DFT results

At the r²SCAN level, manganese tin sulfide (MnSnS4) (space group P2/m) shows an electronic density of states near the Fermi level (within about 0.2 eV) of 0.044 states/eV per atom, a spin polarisation of the electronic states near the Fermi level of 35.57 % and a largest atomic spin magnetic moment of 3.206 μB.
At the GGA-PBEsol level, the Pd-Al compound Pd5Al (space group P4/mmm) shows a calculated Eg of 0.0 eV.
At the r²SCAN level, KLi2Bi (space group Pmmn) shows a volume of 29 Å³/atom.
According to GGA-PBEsol, BrH4INa2O2 (space group Pmm2) has an average electron effective mass of 0.35 m_0.
At the PBEsol+U level, LiAg3TiSe2S2 (space group Cmm2) shows a volume of 23 Å³/atom.
According to PET-MAD-S 1.6 (machine-learned potential), GaHgSbTe (space group R3m) has a minimum optical phonon frequency ω_min at the Γ point (imaginary modes negative) of 27.63 cm-1, a lattice thermal conductivity (κxx + κyy + κzz)/3 at 300 K of 2.465 W/(m·K), a lattice thermal conductivity perpendicular to the c axis at 300 K of 2.629 W/(m·K), a c-axis phonon thermal conductivity κph at T = 300 K of 2.138 W/(m·K) and a Tr(κL)/3 at 300 K with zero isotopic mass variance of 2.488 W/(m·K).
According to GGA-PBEsol, rubidium lithium iodide (Rb3LiI8) (space group Cm) (remark: doubtful) has an orientationally averaged effective hole mass (harmonic average) of 0.517 m_0.
According to HSE, HfSi2O6 (space group Cm) has a calculated minimum direct band gap of 4.541 eV.
According to HSE, GeMnN2 (space group P63/mmc) has a calculated Eg of 0.0 eV. In experiments on GeMnN2 (Pna21), the band gap is 2.5 eV (powder, diffuse reflectance).
At the r²SCAN level, B2PSb (space group R3m) (at 8 GPa) shows a minimum optical phonon frequency ω_min at the Γ point (imaginary modes negative) of 153.0 cm-1, a lattice thermal conductivity (κxx + κyy + κzz)/3 at 300 K of 209.0 W/(m·K), a lattice thermal conductivity perpendicular to the c axis at 300 K of 228.9 W/(m·K), a c-axis phonon thermal conductivity κph at T = 300 K of 169.1 W/(m·K) and a Tr(κL)/3 at 300 K with zero isotopic mass variance of 268.9 W/(m·K).
At the MACE-MPA-0 (machine-learned potential) level, Zr3MoSi2 (space group Fmm2) shows a volume of 18 Å³/atom.
At the GGA-PBEsol level, GeSSb2 (space group I-42d) shows a minimum optical phonon frequency ω_min at the Γ point (imaginary modes negative) of -112.1 cm-1.
According to GGA-PBEsol, Ba2Pt3Ga (space group Pmm2) has a volume of 25 Å³/atom.
At the r²SCAN+D3(BJ) level, BBr2Cd2O3Rb (space group R32) shows an average electronic part of the relative permittivity of 2.555, a polarization-averaged long-wavelength refractive index of 1.598 and an optical anisotropy Δn (ne − no) of 0.036.
According to DD-PBE0, cesium strontium magnesium sulfide (Cs2SrMg2S4) (space group C2/m) has a calculated minimum direct band gap of 4.633 eV.
According to GGA-PBEsol, InPO4 (space group I41/amd) has a θD^el of 514.5 K.